Simulation summary

lithium zinc nitride (space group F-43m) by HSEsol => ΔEf -0.37 eV per atom [experimental value: formation enthalpy -137 kJ/mol, or -0.475 eV/atom (powder, high-temperature oxide melt drop solution calorimetry)]